With hybrid DFT (HSE06), we obtain for titanium zirconium vanadium germanide (Ti₂ZrVGe₂) [P-4m2, tetragonal] (remark: without LO-TO splitting) an ω_max(Γ) of 343 1/cm.

With hybrid DFT (HSE06), we obtain for indium aluminum gallium nitride (In₄AlGaN₆) [Pm, monoclinic] (+2% uniaxial strain along [100], other dimensions held) (remark: without LO-TO splitting) an ω_max(Γ) of 677 1/cm.

With PET-OMAD-S (machine-learned potential), we obtain for ordered Cd₀.₆Hg₀.₄S₀.₂Te₀.₈ [Imm2, orthorhombic] (remark: without LO-TO splitting) an ω_max(Γ) of 230 1/cm.

Calculations on silver mercury tin sulfide (Ag₂HgSnS₄) [I-42m, tetragonal] with DFT (r2SCAN) (remark: without LO-TO splitting) yield an ω_max(Γ) of 335 1/cm.

With DFT (r2SCAN), we obtain for intermetallic CrGa₂ [P6/mmm, hexagonal] (remark: without LO-TO splitting) an ω_max(Γ) of 234 1/cm.

Calculations on intermetallic SrLa [P-6m2, hexagonal] with PET-OMat-S (machine-learned potential) (remark: without LO-TO splitting) yield an ω_max(Γ) of 98 1/cm.

Calculations on ordered Mg₀.₄Cd₀.₆S₀.₆Te₀.₄ [R3m, rhombohedral] (-1.6% uniaxial strain along [11-20]) with DFT (r2SCAN) (remark: without LO-TO splitting) yield an ω_max(Γ) of 369 1/cm.

Calculations on strontium aluminum vanadium oxide (Sr₂AlVO₆) [Fm-3m, cubic] with DFT-PBEsol (remark: without LO-TO splitting) yield an ω_max(Γ) of 802 1/cm.

With hybrid DFT (HSE06), we obtain for Sc4NS3 [Cmmm] (remark: without LO-TO splitting) an ω_max(Γ) of 413 1/cm.

With PBEsol+D3, we obtain for monoclinic NO₂ (at 4 GPa) (remark: without LO-TO splitting) an ω_max(Γ) of 1784 1/cm. Experiment gives NO2 (Im-3) at ambient pressure a highest zone-centre phonon of 1724 cm⁻¹ (Raman).

Calculations on intermetallic CaMgLaAg [P4mm, tetragonal] with PET-OMat-S (machine-learned potential) (remark: without LO-TO splitting) yield an ω_max(Γ) of 188 1/cm.

With DFT (r2SCAN), we obtain for intermetallic Pd₃PtPb₄ [Pm, monoclinic] (remark: without LO-TO splitting) an ω_max(Γ) of 140 1/cm.

Calculations on HfCoCuSi2 [I-4m2] (on the lattice of HfRhCuSi2) with DFT-PBEsol (remark: without LO-TO splitting) yield an ω_max(Γ) of 448 1/cm.

With rVV10, we obtain for Pb2ZnO2I2 [C2/m] (remark: without LO-TO splitting) an ω_max(Γ) of 538 1/cm.

Calculations on BiSbTe [C2/m] (at 1 GPa) with r2SCAN+D3(BJ) (remark: without LO-TO splitting) yield an ω_max(Γ) of 143 1/cm.

With DFT (LDA), we obtain for Pb₂HgSe₂Te [P-3m1, trigonal] (remark: without LO-TO splitting) an ω_max(Γ) of 137 1/cm.

With rVV10, we obtain for YHI₂ [P6₃/mmc, hexagonal] (remark: without LO-TO splitting) an ω_max(Γ) of 883 1/cm.

With DFT (r2SCAN), we obtain for intermetallic FeNi₃ [I4/mmm, tetragonal] (on the lattice of FePd3) (remark: without LO-TO splitting) an ω_max(Γ) of 139 1/cm.

With SevenNet-l3i5 (machine-learned potential), we obtain for intermetallic PdAu₂ [C2/m, monoclinic] (remark: without LO-TO splitting) an ω_max(Γ) of 144 1/cm.

Calculations on francium zinc arsenide (Fr₄ZnAs₂) [R-3m, rhombohedral] (on the lattice of Fr4ZnP2) with DFT (r2SCAN) (remark: without LO-TO splitting) yield an ω_max(Γ) of 334 1/cm.

Calculations on Mg₄BiAsN₆ [Cm, monoclinic] with PET-OMat-S+D3(BJ) (machine-learned potential) (remark: without LO-TO splitting) yield an ω_max(Γ) of 760 1/cm.

Calculations on KSnFI₂ [P2₁/m, monoclinic] (+3% biaxial strain in the (001) plane, other dimensions held) with rVV10 (remark: without LO-TO splitting) yield an ω_max(Γ) of 372 1/cm.

With hybrid DFT (HSE06), we obtain for ordered BeHg₀.₅Zn₀.₅S₂ [Cm, monoclinic] (remark: without LO-TO splitting) an ω_max(Γ) of 588 1/cm.

Calculations on intermetallic LaYPdZn [F-43m, cubic] with SOGGA (remark: without LO-TO splitting) yield an ω_max(Γ) of 137 1/cm.

Calculations on HfIrCu [Cmcm] (+0.8% biaxial strain in the (010) plane) with DFT-PBEsol (remark: without LO-TO splitting) yield an ω_max(Γ) of 231 1/cm.

Calculations on intermetallic TiPd₅Zn [P4/mmm, tetragonal] with hybrid DFT (HSE06) (remark: without LO-TO splitting) yield an ω_max(Γ) of 244 1/cm.

Calculations on V₃ZrS₅Te₃ [P3m1, trigonal] with r2SCAN+D3(BJ) (remark: without LO-TO splitting) yield an ω_max(Γ) of 364 1/cm.

Calculations on Mo3PtSe8 [R-3] with DFT-PBEsol (remark: without LO-TO splitting) yield an ω_max(Γ) of 232 1/cm.

Calculations on barium lutetium oxide (Ba₃Lu₂O₆) [I4/mmm, tetragonal] with MACE-MPA-0 (machine-learned potential) (remark: without LO-TO splitting) yield an ω_max(Γ) of 537 1/cm.

Calculations on intermetallic MgYIr₂Ga₂ [P-3m1, trigonal] (-2% biaxial strain in the (0001) plane) with DFT (r2SCAN) (remark: without LO-TO splitting) yield an ω_max(Γ) of 328 1/cm.

Calculations on gold bismuth tungsten oxide (AuBiW₂O₈) [P-1, triclinic] with PET-MAD-S 1.6+D3(BJ) (machine-learned potential) (remark: without LO-TO splitting) yield an ω_max(Γ) of 885 1/cm.

With DFT (r2SCAN), we obtain for SnSi3O8 [C2/m] (remark: without LO-TO splitting) an ω_max(Γ) of 901 1/cm.